Experimentally, C2H6O6 (P21/c) at ambient pressure has a volume of 9.11 Å³/atom (295 K, diffraction).
Task: estimate the HSE06+D3 result for C2H6O6 in P21/c (under an applied pressure of 1.5 GPa).
Answer: V/N 7.7 Å3/atom

Task: estimate the SevenNet-l3i5 (machine-learned potential) result for ordered Mg0.5Zn0.5GaAlO4 in Imm2.
Answer: V/N 10.3 Å3/atom

Q: What does DFT-PBEsol give for CoIrSi4 in P4/mmm?
A: The V/N is 13.8 Å3/atom.

Task: estimate the DFT-PBEsol result for Al4NAsSb2 in P3m1.
Answer: V/N 22.4 Å3/atom

Q: What does SevenNet-l3i5 (machine-learned potential) give for HfSi3C2Ge2 in P-4m2?
A: The V/N is 15.7 Å3/atom.

Task: estimate the PET-OMat-S (machine-learned potential) result for CuGa4AlTe8 in P-42m (uniaxial strain ε = -3% along [001]).
Answer: V/N 30.9 Å3/atom

When unstrained WSi2 (I4/mmm) is measured, the volume is 13.48 Å³/atom (diffraction).
Task: estimate the DFT (LDA) result for WSi2 in Pnma (+0.8% biaxial strain in the (001) plane).
Answer: V/N 14.1 Å3/atom

Q: What does optB88-vdW give for B4NP2As in P3m1 (at 2.5 GPa)?
A: The V/N is 10.8 Å3/atom.

Measurements on unstrained ZrSi2 (Cmcm) find a volume of 16.71 Å³/atom (diffraction).
Q: What does DFT-r2SCAN give for ZrSi2 in Cmcm (uniaxial strain ε = +0.75% along [100])?
A: The V/N is 16.8 Å3/atom.

Task: estimate the PET-MAD-S 1.6 (machine-learned potential) result for MgZrPd2 in P4/mmm.
Answer: V/N 17.7 Å3/atom

Q: What does r2SCAN+rVV10 give for ScInTe2 in R-3m?
A: The V/N is 30.1 Å3/atom.

Task: estimate the DFT-r2SCAN result for CaLaY2Te4 in P2/m (uniaxial strain ε = +1.6% along [001]).
Answer: V/N 31.3 Å3/atom

Q: What does SevenNet-l3i5 (machine-learned potential) give for ordered MgGa0.5Al1.5O4 in R3m (biaxially strained by -1.2% in the (10-10) plane)?
A: The V/N is 9.8 Å3/atom.

Q: What does DFT-PBEsol give for Ru4PtGa5 in P4/mmm?
A: The V/N is 13.6 Å3/atom.

Q: What does WC give for CrGeAl2 in I4/mmm?
A: The V/N is 14.4 Å3/atom.

Q: What does DFT-PBEsol give for Mg2CoSn in P63/mmc?
A: The V/N is 17.8 Å3/atom.

Task: estimate the DFT-PBEsol result for ordered InP0.875Sb0.125 in P-4m2.
Answer: V/N 26.4 Å3/atom

Q: What does PET-MAD-S 1.6 (machine-learned potential) give for CsLiZrF6 in P312 (biaxially strained by -3% in the (0001) plane)?
A: The V/N is 17.9 Å3/atom.

Task: estimate the DFT-r2SCAN result for Zn4AlGaO7 in P63/mmc.
Answer: V/N 11.0 Å3/atom

Task: estimate the r2SCAN+rVV10 result for TiCl2 in Fmm2 (biaxially strained by +0.5% in the (010) plane).
Answer: V/N 19.4 Å3/atom

Task: estimate the DFT-PBEsol result for Ba2AgAuIn in Imm2 (+2.4% uniaxial strain along [010]).
Answer: V/N 29.9 Å3/atom

Task: estimate the DFT-PBEsol result for TaTiSi3C5 in Cm (+2% uniaxial strain along [001]).
Answer: V/N 11.7 Å3/atom

Q: What does PET-OMat-S (machine-learned potential) give for BiFe2F9 in P321 (remark: not the ground state; doubtful: it relaxed to a cell whose proportions differ from the given one's by over 8%)?
A: The V/N is 16.3 Å3/atom.

Q: What does DFT-r2SCAN give for ordered Y2Te0.75Se0.25 in Amm2?
A: The V/N is 26.7 Å3/atom.